Computed values

SnGe₄Se₅ in R3m / DFT-HSE06 / calculated least direct gap: 0.56 eV
AlB2-type YB2 in P6/mmm / r2SCAN, quasi-harmonic to first order / mean linear thermal expansion at 300 K by r2SCAN: 6.7 10⁻⁶/K / mean linear thermal expansion from 300 to 1000 K by r2SCAN: 8.4 10⁻⁶/K / mean Grüneisen parameter at 300 K by r2SCAN: 1.31 / thermal pressure coefficient at 300 K by r2SCAN: 3.27 MPa/K [expt.: linear thermal expansion coefficient = 9.4 10⁻⁶/K (in the basal plane, 300 to 900 K)]